We ran DFT-LDA on BaCoRhSn<sub>2</sub> (P4/nmm) (in the BaRhIrSn<sub>2</sub> lattice) and found that its calculated bandgap is 0.0 eV.

When Mo<sub>3</sub>Si<sub>2</sub>W<sub>3</sub> (R32) (-1% biaxial strain parallel to (0001)) is calculated with HSEsol+SOC, the calculated bandgap is 0.0 eV.

We ran RS-DDH on RbBeSb (P63/mmc) and found that its calculated bandgap is 1.3 eV.

We ran HSE06@PBE on NaCl (table salt) (under biaxial strain of +2.25% in the (110) plane, other dimensions fixed) and found that its calculated bandgap is 6.2 eV. In experiments on unstrained NaCl (Fm-3m), the optical gap is 7.9 eV (lowest absorption peak).

We ran HSE06 hybrid DFT on BaO<sub>3</sub>Sr<sub>3</sub> (Ima2) and found that its calculated bandgap is 0.7 eV.

We ran HSE06 hybrid DFT on Cr<sub>3</sub>Ge (Fm-3m) (-1% biaxial strain parallel to (111)) and found that its calculated bandgap is 0.0 eV. Measurements on unstrained Cr3Ge (A15, Pm-3n) find a band gap of 0 eV (a metal, no gap).

We ran r2SCAN meta-GGA on Be<sub>3</sub>Hg<sub>2</sub>Se<sub>5</sub> (R3m) and found that its calculated bandgap is 0.3 eV.

We ran DFT (PBEsol) on InAl4P4Sb (R3m) and found that its calculated bandgap is 0.2 eV.

We ran M11 on Al<sub>2</sub>InN<sub>4</sub>Sc (I-4m2) and found that its calculated bandgap is 8.2 eV.

We ran PBEsol+DMFT on GaNi<sub>5</sub>P (P4/mmm) and found that its calculated bandgap is 0.0 eV.

When Mg2NiGa3 (R-3m) is calculated with r2SCAN meta-GGA, the calculated bandgap is 0.0 eV.

We ran HSE06 hybrid DFT on massicot (lead monoxide) (+2% axial strain along [010] at fixed cross-section) and found that its calculated bandgap is 3.0 eV. In experiments on unstrained PbO (massicot (β), Pbcm), the band gap is 2.8 eV (approximate value).